Calculated properties

When YOF (space group P21/c) is calculated with an estimate of Ce³⁺'s light (PBEsol ΔSCF and a learned potential's force constants, scaled to measurement), the estimated Ce³⁺ 5d→4f emission energy is 3.38 eV.

We ran an estimate of Ce³⁺'s light (PBEsol ΔSCF and a learned potential's force constants, scaled to measurement) on YOBr (space group Pmmn) and found that its estimated Ce³⁺ 5d→4f emission energy is 3.31 eV.

When SrAl₂S₄ (space group Cccm) is calculated with an estimate of Ce³⁺'s light (PBEsol ΔSCF and a learned potential's force constants, scaled to measurement), the estimated Ce³⁺ 5d→4f emission energy is 3.06 eV.